Calculated properties

Q: What does r²SCAN give for Ba6 O12 Sr1 [Cm, #8]?
A: The formation enthalpy is -2.2 eV per atom.

Task: estimate the r²SCAN result for H2 Na4 O4 [Cm, #8].
Answer: formation enthalpy -1.3 eV per atom

Task: estimate the GGA-PBE result for Ag1 La2 Ru2 [I4/mmm, #139].
Answer: formation enthalpy 0.1 eV per atom

Q: What does r²SCAN give for ThPt2B2C [I4/mmm]?
A: The formation enthalpy is -0.7 eV per atom.

Task: estimate the r²SCAN result for Hf4 Sc2 Si3 [I4/mcm, #140].
Answer: formation enthalpy -0.7 eV per atom

Task: estimate the GGA-PBE result for ReSi2 [I4/mmm].
Answer: formation enthalpy -0.2 eV per atom
Measurements on it find a formation enthalpy of -16.6 kcal/mol (tetragonal).

Task: estimate the GGA-PBEsol result for Ti₂GaC MAX phase [P6₃/mmc, #194].
Answer: formation enthalpy -0.8 eV per atom

Task: estimate the r2SCAN+rVV10 result for I7 Rb1 [P2₁/c, #14] (treated as non-magnetic).
Answer: formation enthalpy -0.4 eV per atom

Q: What does r²SCAN give for Hf2CoGa8 [P4/mmm]?
A: The formation enthalpy is -0.4 eV per atom.

Task: estimate the r²SCAN result for neptunium trioxide [P4/mmm, #123].
Answer: formation enthalpy -2.7 eV per atom

Q: What does r²SCAN give for C2 Gd2 I1 [C2/m, #12]?
A: The formation enthalpy is -0.8 eV per atom.

Task: estimate the r2SCAN+rVV10 result for Ba1 Ge3 Pd1 [I4mm, #107].
Answer: formation enthalpy -0.6 eV per atom

Task: estimate the r2SCAN+rVV10 result for potassium cuprate(III) [Cmcm, #63].
Answer: formation enthalpy -1.2 eV per atom

Task: estimate the r²SCAN result for Ir3GaB2 [I-4m2].
Answer: formation enthalpy -0.2 eV per atom

Q: What does r²SCAN give for Ca1 Pd5 [P6/mmm, #191]?
A: The formation enthalpy is -0.4 eV per atom.

Task: estimate the HSE result for chalcopyrite copper aluminum sulfide [I4̄2d, #122].
Answer: formation enthalpy -1.0 eV per atom

Q: What does r2SCAN+rVV10 give for MgH2F4 [Fdd2]?
A: The formation enthalpy is -2.6 eV per atom.

Q: What does r²SCAN give for Mo2 Si3 Zr3 [P6₃/mcm, #193]?
A: The formation enthalpy is -0.7 eV per atom.

Q: What does r²SCAN give for Ru5Ir3B4 [R3m]?
A: The formation enthalpy is -0.2 eV per atom.

Q: What does GGA-PBE give for Ba3 Cs1 Si4 [P2₁/m, #11]?
A: The formation enthalpy is -0.3 eV per atom.

Q: What does r²SCAN give for rutile TiO2 [P42/mnm]?
A: The formation enthalpy is -3.3 eV per atom.
In experiments on it, the formation enthalpy is -944 kJ/mol (rutile, 298 K).

Task: estimate the r²SCAN result for B4 Ga2 Mg2 Nb1 [P3̄m1, #164].
Answer: formation enthalpy -0.3 eV per atom

Q: What does r²SCAN give for Ca2 I1 Sb1 [R3̄m, #166]?
A: The formation enthalpy is -1.5 eV per atom.

Q: What does r²SCAN give for F7 Sc1 Zr1 [P4₂nm, #102]?
A: The formation enthalpy is -4.1 eV per atom.

Q: What does HSE06+D3 give for HgCl2 [P-3m1]?
A: The formation enthalpy is -0.8 eV per atom.
Experiment gives HgCl2 (orthorhombic, Pnma) a formation enthalpy of -224.3 kJ/mol.

Task: estimate the r²SCAN result for Ca1 H1 Ra1 Sb1 [P4/nmm, #129].
Answer: formation enthalpy -1.0 eV per atom

Q: What does HSE06+D3 give for Al2 Cu2 S3 Se1 [Cmm2, #35]?
A: The formation enthalpy is -0.9 eV per atom.

Q: What does vdW-DF-cx give for In2ZrBr6 [P4/mnc]?
A: The formation enthalpy is -1.1 eV per atom.

Q: What does r²SCAN give for CsLaRh4P4 [P4/mmm]?
A: The formation enthalpy is -1.0 eV per atom.

Q: What does r2SCAN+rVV10 give for As2 Sc1 Te2 [R3̄m, #166]?
A: The formation enthalpy is -0.6 eV per atom.

Task: estimate the r2SCAN+rVV10 result for 1T-tantalum(IV) sulfide [P3̄m1, #164].
Answer: formation enthalpy -1.2 eV per atom
Measurements on TaS2 (P63/mmc) find a formation enthalpy of -354 kJ/mol, or -1.223 eV/atom (powder, Kubaschewski's thermochemical tables).

Q: What does r²SCAN give for La3ThCN3 [Pm-3m]?
A: The formation enthalpy is -1.2 eV per atom.